lacunar spinel AlV4S8 (F-43m): theory against experiment

Lattice constant a: calculated: r2SCANh 9.825 Å; HSE06+D3 9.646 Å; DFT-LDA 9.421 Å; GGA-PBEsol 9.507 Å; GGA-PBE 9.714 Å; BEEF-vdW 9.755 Å; r²SCAN 9.7 Å; PBE+D3 9.523 Å; rev-vdW-DF2 9.601 Å; HSE 9.851 Å; PBE0 9.855 Å; revPBE+D3 9.447 Å; RPBE 9.833 Å; r2SCAN+rVV10 9.656 Å | lab: 9.688 Å (single crystal, single-crystal X-ray diffraction); 9.656 Å (X-ray powder diffraction)